Computed values

| compound | space group | system | functional | atomic volume [Å^3/atom] | experiment |
|---|---|---|---|---|---|
| intermetallic Au4In3Sn | Pmm2, no. 25 | - | r2SCAN+rVV10 | 21.0 | - |
| Ge2As2Te5 | P-3m1, no. 164 | - | DFT-LDA | 26.4 | - |
| ordered CoNiGe0.5Si1.5 | Pm, no. 6 | uniaxial [001] strain of -2% | GFN1-xTB (tight binding) | 12.9 | - |
| manganese monotelluride | Cmc21, no. 36 | - | DFT (r2SCAN) | 31.5 | MnTe (P63/mmc): volume = 26.62 Å³/atom (diffraction) |